Computed values

compound & symmetry & system & method & remark & result & observed \\
\hline
Hf$_2$N$_2$O & I4/mmm & - & r²SCAN & doubtful: two programs disagree under PBEsol & c 10.82 Å & - \\
SrRh2B2N & I4/mmm & - & SevenNet-l3i5 (machine-learned potential) & - & cell volume per atom 13.1 Å³ per atom & - \\
AlPTe3Se & P1 & - & SevenNet-l3i5 (machine-learned potential) & - & enthalpy of formation -0.18 eV per atom & - \\
LuS$_2$ & C2/m & - & DD-RSH-CAM & - & theoretical band gap 3.19 eV & - \\
AgCu$_2$Al & P4/mmm & - & PET-OMAD-S (machine-learned potential) & without LO-TO splitting & maximum zone-center phonon frequency (no LO-TO splitting) 263 cm⁻¹ & - \\
TlAsF$_6$ & R$\bar{3}$ & - & PET-MAD-S 1.6 (machine-learned potential) & - & cell volume per atom 15.2 Å³ per atom & - \\
GaAl2P2Sb & I-4m2 & -1.2% uniaxial strain along [001] & mTASK & - & theoretical lowest direct band-gap energy E$_{dir}$ 1.873 eV & - \\
Y2Pt3NiAl2 & P3m1 & - & r²SCAN & - & cell volume per atom 18.2 Å³ per atom & - \\
W$_6$SiAs & Pm$\bar{3}$ & - & GGA-PBEsol & - & electron-phonon resistivity at 300 K 24.5 micro-ohm cm & - \\
RuSi & Pnma & - & AM05 & - & electronic density of states near the Fermi level (within about 0.2 eV) 0.673 states/eV per atom & - \\
Mn$_2$FeSn & P4/mmm & - & GGA-PBEsol & - & longitudinal sound velocity v$_l$ (polycrystalline) 5.662 km s⁻¹; v$_t$ (polycrystal) 3.149 km s⁻¹; θ$_D$ from the mean sound velocity 441.3 K & - \\
alpha-Sb$_2$Te$_3$ & - & +1.6% uniaxial deformation along [1$\bar{1}$00] & optB88-vdW & - & theoretical band gap 0.00 eV & unstrained Sb2Te3 (layered quintuple-layer structure, R-3m): band gap = 0.2 eV (scanning tunneling spectroscopy) \\
L12 TiCo$_3$ & Pm$\bar{3}$m & under biaxial strain of +1.5% in the (001) plane, other dimensions fixed & LDA (VWN) & - & magnetization M 0.63 μB per atom & - \\
BaSeBr & Immm & - & PBEsol+D3(BJ) & - & theoretical lowest direct band-gap energy E$_{dir}$ 1.774 eV & - \\
W$_2$IrPt & I4/mmm & - & r²SCAN & - & density 20.83 g/cc; avg. NN distance r$_{NN}$ 2.733 Å; a 3.865 Å; c 8.059 Å; mean distance d$_{avg}$ of the 12 nearest atoms from the Pt site 2.772 Å & - \\
V$_6$Mo$_3$MnCr$_2$ & Cmmm & - & r2SCAN+rVV10 & - & electronic density of states near the Fermi level (within about 0.4 eV) 0.751 states/eV per atom & - \\